According to PBEsol, tetragonal VAgBaKSe4 (#82) has a volume of 28.0 Å³/atom.
According to WC, tetragonal SnMgK2Te4 (#121) has a volume of 32.9 Å³/atom.
According to r²SCAN+rVV10, tetragonal Co2KAs2 (#139) has a volume of 18.7 Å³/atom.
According to HSEsol, Hf2V3Co (R-3m) (+2% uniaxial strain along [11-20]) has a volume of 15.1 Å³/atom.
At the r2SCAN level, rhombohedral ordered Mg0.5Zn0.5Se (#160) shows a volume of 24.4 Å³/atom.
At the r2SCAN level, tetragonal HgAg2GeTe4 (#82) shows a volume of 32.3 Å³/atom.
According to MACE-MPA-0 (machine-learned potential), tetragonal SnHgAs2 (#122) has a volume of 29.6 Å³/atom.
According to MACE-MPA-0 (machine-learned potential), orthorhombic Pd2Co3La (#65) (uniaxially strained by -2% along [010]) has a volume of 16.6 Å³/atom.
According to PBEsol, rhombohedral Ni4CaO8 (#166) (uniaxially strained by -1% along [0001]) has a volume of 11.6 Å³/atom.
According to HSE06, tetragonal IrLa2Ca2 (#123) has a volume of 37.2 Å³/atom.
As measured, InP (F-43m) has a volume of 25.27 Å³/atom (diffraction). At the TPSS level, InP (P42/mnm) shows a volume of 27.8 Å³/atom.
At the r²SCAN+SOC level, tetragonal Al4InRhY (#123) shows a volume of 18.8 Å³/atom.
At the r2SCAN level, Mg4ZnCd3In4 (P-43m) shows a volume of 24.1 Å³/atom.
According to LDA, tetragonal In2AgCa3 (#123) has a volume of 24.9 Å³/atom.
According to r²SCAN+D3(BJ), trigonal SnCdMgS3 (#156) ((11-20) in-plane biaxial strain of +0.5%) has a volume of 20.7 Å³/atom.
At the LDA level, InGa2Al2Sb5 (Imm2) shows a volume of 29.0 Å³/atom.